Simulation summary

- Al2YN3 (P3m1): GGA-PBEsol (remark: without LO-TO splitting) top zone-centre optical mode 773 cm-1
- TiZrN2 (P4/mmm), at a pressure of 3 GPa: PET-OMAD-S (machine-learned potential) (remark: without LO-TO splitting) top zone-centre optical mode 590 cm-1
- B32 AlLi, biaxial ε∥ = -2%, (111) plane: r²SCAN (remark: without LO-TO splitting) top zone-centre optical mode 391 cm-1
- wurtzite GaAs (P63mc): GGA-PBEsol (remark: without LO-TO splitting) top zone-centre optical mode 264 cm-1 [measured: GaAs (P63mc): highest zone-centre phonon 267 cm⁻¹ (nanostructure, Raman scattering at room temperature)]